Computed values

## ReWS4 in No. 59, isolated sheet, layer count 3
HSE results
calculated energy gap: 0.00 eV

## SnCsSbBr6(11-20) slab in No. 149, slab thickness = 7.4 Å
GGA-PBEsol results
calculated energy gap: 2.81 eV

## alpha-CsReO4 in I41/amd
LDA results
calculated energy gap: 4.15 eV

## fluorite CaF2
HSEsol results
calculated energy gap: 9.21 eV
experiment: band gap 11.8 eV